Br<sub>2</sub>F<sub>4</sub>Rb<sub>2</sub>Se [I4/mmm] by DFT (r2SCAN) → calculated band gap 2.26 eV
Bi2InTe4Cl [C2/m] by rev-vdW-DF2 → calculated band gap 0.56 eV
F<sub>6</sub>FeV [R-3], +2% biaxial strain in the (0001) plane, other dimensions held by DFT (r2SCAN) (remark: doubtful) → mean in-plane stress, positive in tension 0.712 GPa
Hf<sub>2</sub>S<sub>2</sub>Se<sub>4</sub>Te [C2] by hybrid DFT (HSE06) → calculated band gap 2.07 eV
monoclinic rubidium potassium thallium chloride (Rb2KTlCl4) [P2/m, monoclinic] by revTPSS (remark: doubtful: it includes the strain energy of another functional's geometry) → formation energy -1.74 eV per atom
Ba<sub>3</sub>O<sub>2</sub>P<sub>2</sub>Se<sub>6</sub> [P-3m1], +1.5% biaxial strain in the (0001) plane by DFT-PBEsol → volume 27.4 Å³ per atom
Al<sub>5</sub>BiP<sub>3</sub>Sb [R3m], +1.8% shear strain between [1-100] and [0001] by HISS (remark: doubtful) → calculated band gap 0.46 eV
BCNi<sub>4</sub> [P4/mmm] by hybrid DFT (HSE06) → bulk modulus 268 GPa
CaClCsI<sub>3</sub>Rb [Imm2] by r²SCAN-L → volume 44.2 Å³ per atom
Na2SrSiO4 [I-42m] by hybrid DFT (HSE06) → calculated smallest direct gap 6.121 eV
AlBGa<sub>2</sub>N<sub>4</sub> [P-42m] by LDA (VWN) → hole mass (harmonic mean over directions) 0.605 m_e
LuNaO<sub>2</sub> [P6<sub>3</sub>/mmc], -2% uniaxial strain along [1-100] by PET-OMAD-S (machine-learned potential) → volume 12.7 Å³ per atom
ZrPbTeSe6 [Cm] by DFT (r2SCAN) → bulk modulus 21 GPa
As<sub>3</sub>Ba [C2/m] by WC (remark: doubtful: it includes the strain energy of another functional's geometry) → formation energy -0.62 eV per atom
AlB<sub>4</sub>N<sub>3</sub>P<sub>2</sub> [Cm] by DFT (r2SCAN) → elastic Debye temperature 994.5 K
Al<sub>4</sub>InLa<sub>2</sub>Zn<sub>3</sub> [P-4m2] by r²SCAN+SOC → volume 20.7 Å³ per atom
HfNbRu<sub>3</sub>Ta [P4mm] by DFT-PBEsol → calculated band gap 0.00 eV
AuCHf<sub>2</sub> [R3m] by DFT-PBEsol → lowest optical phonon at the zone centre (negative if imaginary) 67.48 cm⁻¹
PbCd2Hg2Se5 [I-4m2] by AK13 (remark: doubtful) → mean electronic relative permittivity 7.068, long-wavelength refractive index (mean over directions) 2.659
TiMnCoSn [F-43m], +3% biaxial strain in the (001) plane, other dimensions held by HISS → calculated band gap 1.09 eV
SiP [C2/m] by HSE06+D3(BJ) → calculated band gap 1.22 eV; vs observed: SiP (Cmc21): band gap 1.71 eV
FeMn<sub>2</sub>Ni [Pmm2], at 4 GPa by OFR2 → density of states within about 0.2 eV of the Fermi level 1.106 states/eV per atom, mean Fermi velocity 2.242 10⁵ m/s
Cd<sub>2</sub>O<sub>4</sub>Sn [Pbam], -1.2% biaxial strain in the (100) plane by GW (G0W0 from r²SCAN) → calculated band gap 1.79 eV
BrCl<sub>2</sub>OSb [C2/m] by r²SCAN-L → hole mass (harmonic mean over directions) 2.250 m_e
Bi<sub>2</sub>Ga<sub>2</sub>O<sub>7</sub>Sr [R32] by DD-r²SCANH → calculated smallest direct gap 5.813 eV
Al<sub>2</sub>InZr [I-4m2] by DFT-PBEsol → calculated band gap 0.00 eV
RuTi<sub>2</sub>Zn [P4/mmm] by PET-OMat-S (machine-learned potential) → formation energy -0.46 eV per atom
PbRh<sub>2</sub>Sn<sub>3</sub> [Fmm2], at 12 GPa by DFT (r2SCAN) → lattice constant a 5.602 Å, lattice constant b 9.018 Å, lattice constant c 8.869 Å, density 11.40 g/cm³, mean distance to the nearest neighbour 2.737 Å, shortest distance from Sn to its first shell of neighbours 2.722 Å
Al2Se5 [C2/m], -1% uniaxial strain along [010] by DD-r²SCANH → calculated smallest direct gap 2.564 eV
LiRh2Al [Fm-3m] by hybrid DFT (HSE06) → density of states within about 0.2 eV of the Fermi level 0.382 states/eV per atom, mean Fermi velocity 8.977 10⁵ m/s
VCrTi2Ta2C6 [C2] by AM05 (remark: doubtful: it includes the strain energy of another functional's geometry) → formation energy -0.55 eV per atom
GeLiPSe [R3m] by PET-OMat-S (machine-learned potential) → shear modulus (Hill average) 18.46 GPa, Young's modulus (Hill average) 47.64 GPa, elastic constant C11 78.81 GPa, elastic constant C12 28.06 GPa, elastic constant C13 17.27 GPa, elastic constant C33 62.72 GPa